According to GGA-PBEsol, the (0001) β-trisilicon tetranitride surface (thickness t = 4.4 Å) has an ionization potential of 5.89 eV.

At the HSE06@PBE level, the (110) zircon-type hafnium(IV) silicate surface (thickness t = 11.6 Å) shows an ionization potential of 9.19 eV.

At the GGA-PBEsol level, the (110) surface of tetragonal SrC2 in I4/mmm (5.8 Å film) shows an ionization potential of 4.64 eV.

At the GGA-PBEsol level, the (11-20) AlB2P3 surface in P3m1 (thickness t = 8.5 Å) shows an ionization potential of 5.20 eV.

According to GGA-PBE, a (010) slab of copper silver sulfide (AgCuS) in Cmcm (thickness t = 6.8 Å) has an ionization potential of 4.93 eV.

According to HSE03, the (110) PdTiSi surface in F-43m (thickness t = 4.1 Å) (remark: doubtful: the step to a band edge, which was taken from another method's bands, may not hold here) has an ionization potential of 4.34 eV.

According to LDA, a sheet of diantimony triselenide (Sb2Se3) in Pnma (N = 2 layers) has an ionization potential of 5.05 eV. Experiment gives Sb2Se3 (orthorhombic, Pbnm setting, Pnma) an ionisation energy of 5.13 eV ((100) face, XPS valence band edge and secondary electron cut-off).

According to HSE06@PBE, Al substituting for Ge in a sheet of Sb2Ge3O9 (1 in 6) has an ionization potential of 7.25 eV.